When Rh2O3(II)-type indium oxide is calculated with r²SCAN+rVV10, the energy of formation is -1.9 eV per atom. Measurements on In2O3 (Ia-3) find a formation enthalpy of -925.8 kJ/mol, or -1.919 eV/atom (298 K, Kubaschewski thermochemical tables).

When tetragonal YbLaSb (space group I4/mmm, tetragonal) is calculated with r²SCAN+rVV10, the energy of formation is -1.1 eV per atom.

We ran r²SCAN+rVV10 on monoclinic V6SeS11 (space group Pm, monoclinic) and found that its energy of formation is -1.0 eV per atom.

We ran r2SCAN meta-GGA on orthorhombic BeLiBN2 (space group Cccm, orthorhombic) and found that its energy of formation is -1.1 eV per atom.

When tetragonal Ti2CO (space group I41/amd, tetragonal) is calculated with r2SCAN meta-GGA, the energy of formation is -1.9 eV per atom.

We ran r²SCAN+rVV10 on kesterite-type copper zinc germanium sulfide and found that its energy of formation is -0.6 eV per atom.

We ran r²SCAN+U+rVV10 on LiTiCl3 (space group F222) and found that its energy of formation is -1.9 eV per atom.

When LaPO4 (space group I41/a) is calculated with r2SCAN meta-GGA, the energy of formation is -3.2 eV per atom. Measurements on LaPO4 (monoclinic, P21/c) find a formation enthalpy of -1912.5 kJ/mol (298 K).

We ran r²SCAN+rVV10 on V3F7 (space group C2/c) and found that its energy of formation is -3.2 eV per atom.

When Mn3Se4 (space group Fd-3m) is calculated with r2SCAN meta-GGA, the energy of formation is -0.8 eV per atom.

When trigonal SbPO3F4 (space group P3m1, trigonal) is calculated with r²SCAN+D4, the energy of formation is -2.3 eV per atom.

When orthorhombic CPNCl2 (space group Pnma, orthorhombic) is calculated with r²SCAN+D4, the energy of formation is -0.1 eV per atom.

We ran DFT (PBEsol) on monoclinic AlNi2NaO6 (space group C2/m, monoclinic) and found that its energy of formation is -1.6 eV per atom.

When trigonal Mn7Ti5H3 (space group P3, trigonal) is calculated with r2SCAN meta-GGA, the energy of formation is -0.2 eV per atom.

We ran HSE06 hybrid DFT on trigonal cesium hexafluorostannate (space group P-3m1, trigonal) and found that its energy of formation is -2.9 eV per atom.

We ran r²SCAN+U on orthorhombic cobalt metagermanate (space group Fddd, orthorhombic) and found that its energy of formation is -1.6 eV per atom.

When hexagonal Mn2Gd2Cl (space group P63/mmc, hexagonal) is calculated with r²SCAN+rVV10, the energy of formation is -0.7 eV per atom.

We ran r2SCAN meta-GGA on hexagonal Ir2Mg3Sr (space group P6/mmm, hexagonal) and found that its energy of formation is -0.2 eV per atom.

When orthorhombic Mg3BaTe4 (space group Ama2, orthorhombic) is calculated with r²SCAN+rVV10, the energy of formation is -1.2 eV per atom.

We ran r²SCAN+rVV10 on monoclinic Al2Ga2InAs5 (space group C2, monoclinic) and found that its energy of formation is -0.5 eV per atom.

We ran r2SCAN meta-GGA on monoclinic V2F5 (space group C2/c, monoclinic) and found that its energy of formation is -3.1 eV per atom.

When hexagonal HfCaS2 (space group P63/mmc, hexagonal) is calculated with r2SCAN meta-GGA, the energy of formation is -1.9 eV per atom.

When monoclinic NbZrSr2O6 (space group P21/c, monoclinic) is calculated with DFT (PBEsol), the energy of formation is -3.1 eV per atom.

We ran r2SCAN meta-GGA on monoclinic LuCa2TlO5 (space group C2/m, monoclinic) and found that its energy of formation is -2.7 eV per atom.